Simulation summary

With r2SCAN+rVV10, we obtain for Y2MgZn23 (space group Cm) a DOS within ~0.4 eV of EF of 0.208 states/eV per atom.
Calculations on Nb2SnO6 (space group C2/m) with DFT (r2SCAN) yield an atomic volume of 14.4 A^3/atom. In experiments on Nb2SnO6 (C2/c), the volume is 12.87 Å³/atom (diffraction).
With PET-OMat-S (machine-learned potential), we obtain for a neutral Rh interstitial in CsRhSe2 (space group P-3m1) (36-atom cell, from the pure elements) an E_form of 2.18 eV.
With DFT (PBEsol), we obtain for YRuAl11 (space group P-1) a DOS within ~0.4 eV of EF of 0.417 states/eV per atom.
Calculations on a (100) slab of AgSnBi (space group I4mm) (film thickness 8.4 Å) with DFT (r2SCAN) yield a ⟨dNN⟩ of 2.916 Å, a film thickness t from the outermost nuclear positions of 6.716 Å and a shortest interatomic distance of 2.752 Å.
With MS1, we obtain for substitutional Ga on the Cd site (Ga_Cd) (site 1 of 3) in Cd6ZnS7 (space group F222) (substituted fraction x = 1/12) (remark: doubtful: it includes the strain energy of another functional's geometry) an energy of substitution of 1.08 eV.
With hybrid DFT (HSE06), we obtain for a (110) slab of Pd4AuSn (space group C2/m) (film thickness 10.7 Å) a workfunction of 4.70 eV.
With hybrid DFT (HSE06), we obtain for the (100) surface of Ti2Ag3 (space group P4/nmm) (10.0 Å film) a DOS within ~0.2 eV of EF of 0.390 states/eV per atom, a spin polarization ratio near the Fermi energy of -25.90 % and a maximum spin magnetic moment on a single atom of 1.635 μ_B.
Calculations on HgZn5S3Se3 (space group Pmm2) with hybrid DFT (HSE06) yield a calculated maximum gap around the Fermi energy of 1.844 eV and a calculated ε(lowest unoccupied) − ε(highest occupied) of 1.844 eV.
Calculations on a neutral missing Ca atom (V_Ca) in BaCaSbBr (space group R-3m) (32-atom supercell) with PBE0 yield a calculated maximum gap around the Fermi energy of 1.597 eV, a net spin magnetic moment per cell of 2 μ_B and a maximum spin magnetic moment on a single atom of 0.365 μ_B.
Calculations on a (001) slab of CaRhSn2 (space group Cmcm) (film thickness 7.5 Å) with r2SCAN+SOC yield a γ_surf of 0.94 J/m^2.
With HSE06+D3(BJ), we obtain for a nanosheet of HfTaNb2S8 (space group C2/m) (1-layer) (remark: doubtful: it includes the strain energy of another functional's geometry) a heat of formation of -1.21 eV per atom.
Calculations on a (100) slab of Ca3Pd2Au7 (space group C2/m) (film thickness 13.5 Å) with hybrid DFT (HSE06) yield a workfunction of 3.78 eV.
With DFT (r2SCAN), we obtain for Ti6TaCo5 (space group Immm) a DOS within ~0.4 eV of EF of 0.672 states/eV per atom, a spin polarization ratio near the Fermi energy of 30.31 % and a maximum spin magnetic moment on a single atom of 1.215 μ_B.
With DFT (PBEsol), we obtain for the (11-20) surface of CaNbO3 (space group R3c) (11.1 Å film) a DOS within ~0.2 eV of EF of 0.400 states/eV per atom.
Calculations on Ge4Sn4SeS3Te4 (space group Pm) with DFT (PBEsol) yield an energy of mixing ΔE_mix (reference states: GeSnSTe and GeSnSeTe, both in space group R3m) of 1.661 meV atom⁻¹.
With DFT (PBEsol), we obtain for a neutral missing Sb atom (V_Sb) (site 5 of 8) in InGa3Sb4 (space group R3m) (48-atom supercell) an average outward relaxation of the first-neighbor shell around the defect of -0.444 Å and a largest displacement of a host atom of 0.696 Å.
With hybrid DFT (HSE06), we obtain for Ti2HgBr4 (space group C2/m) (remark: doubtful) a calculated maximum gap around the Fermi energy of 0.756 eV and a calculated ε(lowest unoccupied) − ε(highest occupied) of 0.756 eV.
With DFT-LDA, we obtain for strontium tin oxide (space group Imma) a calculated electronic band gap of 1.79 eV. Measurements on SrSnO3 (Pnma) find a band gap of 4.0 eV (approximate value).
Calculations on a neutral missing Mg atom (V_Mg) in MgPd5Zn2 (space group I4/mmm) (32-atom simulation cell, with respect to the elemental phases) with DFT (r2SCAN) yield an E_form of 3.28 eV.
With revPBE0, we obtain for Ti substituting for In in zinc-blende InP (space group F-43m) (1 in 16) (remark: doubtful: the run may have ended in a false, metastable or unconverged electronic or spin state) a calculated maximum gap around the Fermi energy of 1.156 eV and a calculated ε(lowest unoccupied) − ε(highest occupied) of 0.000 eV. As measured, undoped InP (F-43m) has a band gap of 1.3 eV (300 K).
With hybrid DFT (HSE06), we obtain for Hg substituting for Al (8-fold site) in NbRh2Al3 (space group P4/mmm) (1 in 12) a DOS within ~0.4 eV of EF of 0.274 states/eV per atom.
Calculations on Ti6Al2C (space group Fm-3m) with DFT-LDA yield a DOS within ~0.2 eV of EF of 1.423 states/eV per atom, a spin polarization ratio near the Fermi energy of -15.62 % and a maximum spin magnetic moment on a single atom of 0.232 μ_B.
With DFT (r2SCAN), we obtain for a neutral Ag-on-Zr antisite defect (Ag_Zr) in ZrAg3S4 (space group P-43m) (32-atom simulation cell, with respect to the elemental phases) an E_form of 7.06 eV.
With hybrid DFT (HSE06), we obtain for In4GaAlN6 (space group P3) a calculated maximum gap around the Fermi energy of 1.500 eV and a calculated ε(lowest unoccupied) − ε(highest occupied) of 1.500 eV.
With WC, we obtain for P substituting for N (site 1 of 8) in InGa5Al2N8 (space group Cm) (1 in 16) a calculated maximum gap around the Fermi energy of 1.176 eV and a calculated ε(lowest unoccupied) − ε(highest occupied) of 1.176 eV.
With mBEEF, we obtain for Ba2GeAs2 (space group P21/c) a threshold energy for strong absorption (10 per micrometer) of 1.491 eV, a power reflection coefficient at 589 nm of 35.73 %, a 589 nm refractive index of 3.526, an extinction coefficient at 589 nm of 1.207, a 193 nm refractive index of 1.385 and an extinction coefficient at 193 nm of 2.010.
Calculations on a neutral missing Ga atom (V_Ga) (site 2 of 3) in InGa3Te3S (space group P3m1) (32-atom supercell) with PBE0 (remark: doubtful) yield a net spin magnetic moment per cell of 0.500 μ_B and a maximum spin magnetic moment on a single atom of 0.076 μ_B.
Calculations on a neutral missing C atom (V_C) (next to 2 Fe) in Y2FeC2 (space group C2/m) (30-atom supercell) with PBEsol+DMFT yield a largest long-lived d-shell local moment in the paramagnetic state of 1.482 μ_B and a maximum instantaneous local moment of a d shell of 2.215 μ_B.
With hybrid DFT (HSE06), we obtain for a (100) slab of Si3C2Ge (space group Pmn21) (film thickness 7.8 Å) (remark: doubtful: this k-mesh is coarse for a metal) an electron affinity of 4.56 eV.
Calculations on the (100) surface of MoPtNi2 (space group I-4m2) (5.4 Å film) with DFT (r2SCAN) yield a γ_surf of 2.78 J/m^2.
With hybrid DFT (HSE06), we obtain for the (110) surface of Bi2Ti2O7 (space group C2/m) (5.6 Å film) a γ_surf of 0.65 J/m^2.